DFT results

compound; symmetry; case; functional; result; expt.
SnGeSb2(110) surface; #122; d_slab = 11.5 Å; PET-OMat-S (machine-learned potential); surface energy 0.25 J/m²; -
GeBi2Te4; #166; neutral Bi-on-Ge antisite (Bi_Ge), 28-atom host supercell; rVV10; "calculated widest gap near the Fermi level 0.372 eV; calculated gap between filled and empty levels 0.000 eV"; undoped GeBi2Te4 (R-3m): band gap = 0.2 eV (0 K)
Ti7Nb3Si6; #189; Ti-site Ta (Ta_Ti) (8-fold site), doped with 14.3% tantalum; LDA (VWN); density of states within about 0.4 eV of the Fermi level 0.841 states/eV per atom; -
Ni2FePt; #123; -; r2SCAN; net moment 1.32 μB per atom; -
Li3Al2; #166; Al-site Zn (Zn_Al), doped with 25% zinc; PBEsol; density of states within about 0.4 eV of the Fermi level 0.243 states/eV per atom; -
B1 BaSe; -; -; PBEsol; "lattice constant a 6.565 Å; density 5.077 g/cm³; mean distance to the nearest neighbour 3.283 Å; shortest distance between two atoms 3.283 Å"; a = 6.59 Å (powder, X-ray diffraction), density = 5.02 g/cm³ (cubic, 298 K)
HfZrSi2O8; #3; -; PBEsol; "density 5.652 g/cm³; mean distance to the nearest neighbour 1.819 Å; lattice constant a 5.280 Å; lattice constant b 5.344 Å; lattice constant c 5.328 Å; β of the conventional cell 117.5 °"; -
In2Ga3AlN6; P3m1; -; HSE06; "calculated widest gap near the Fermi level 1.594 eV; calculated gap between filled and empty levels 1.594 eV"; -
Mg4I3Br5; -; 2D slab; PBEsol; ionization potential 6.42 eV; -
Ga5P2AsSb2; #8; neutral As-on-Sb antisite (As_Sb) (site 1 of 2), 30-atom cell, μi = μi(pure element); PBEsol; defect formation energy -0.46 eV; -
rock-salt CsCl; Fm-3m; (110) surface, 9.8 Å film; PBEsol+D3(BJ); ionization potential 5.40 eV; CsCl (Pm-3m): ionisation energy = 7.71 eV (photoelectric threshold)
InGaS2(100) surface; #31; d_slab = 7.5 Å; WC; electron affinity 4.52 eV; -